At the rev-vdW-DF2 level, CdSnSe₂ [#129] shows a heat of formation of -0.24 eV/atom.
According to GGA-PBE, BaSnRu₂O₆ [#123] has a D_calc of 7.182 g/cm^3, an average nearest-neighbor distance ⟨dNN⟩ of 2.152 angstrom, a lattice constant a of 4.012 angstrom, a lattice parameter c of 7.960 angstrom and an average distance from the Sn site to its 12 nearest neighbors of 2.775 angstrom.
At the GGA-PBE level, MnSnSe₃ [#146] (uniaxially strained by -1% along [0001]) shows a mean atomic volume of 24.6 Å³ per atom.
According to revPBE, fluorite cadmium fluoride [#225] (in the CaF₂ lattice) has a lowest ω_opt(Γ) (< 0 if imaginary) of 158.6 1/cm.
At the PET-MAD-S 1.6 (machine-learned potential) level, L12 TaRh3 [Pm-3m] shows a bulk modulus B of 240 GPa.
At the GGA-PBEsol level, anhydrite (CaSO4) [Cmcm] (-4.5% biaxial strain in the (010) plane, other dimensions held) (remark: without LO-TO splitting) shows a highest-frequency Γ mode without LO–TO splitting of 1147 1/cm. In experiments on unstrained CaSO4 (Cmcm), the highest zone-centre phonon is 1160 cm⁻¹ (Raman).
According to GGA-PBE, ZrW2TiSi4 [Pm] (remark: doubtful: it includes the strain energy of another functional's geometry) has a heat of formation of -0.36 eV/atom.
At the GGA-PBEsol level, Mn₆ZnSnC₂ [#123] (uniaxially strained by +3.6% along [100]) shows a lattice parameter c of 7.588 angstrom, a D_calc of 7.855 g/cm^3, an average nearest-neighbor distance ⟨dNN⟩ of 2.067 angstrom, a shortest C nearest-neighbour distance of 1.884 angstrom, a distance from carbon to the furthest atom in its first coordination sphere of 1.978 angstrom and an avg. transverse strain εT of -0.696 %.
According to rev-vdW-DF2, Sb₄SeS [#164] (in the Bi₄SeS lattice) has an average nearest-neighbor distance ⟨dNN⟩ of 2.886 angstrom and an average distance from the Sb site to its 6 nearest neighbors of 3.148 angstrom.
At the GGA-PBE level, omega-titanium (ε_biax = +2% in the (10-10) plane) shows a mean atomic volume of 17.6 Å³ per atom. In the lab, unstrained Ti (P63/mmc) shows a volume of 17.66 Å³/atom (diffraction).
At the GGA-PBEsol level, a 2D sheet of MoSeTe shows a heat of formation of -0.47 eV/atom.
According to HSE06@PBE, α-quartz silica [#154] (ε_biax = -0.5% in the (0001) plane) has a calculated minimum vertical band gap of 8.010 eV. In the lab, unstrained SiO2 (P42/mnm) shows an optical gap of 8.75 eV (single crystal, 290 K, optical absorption threshold).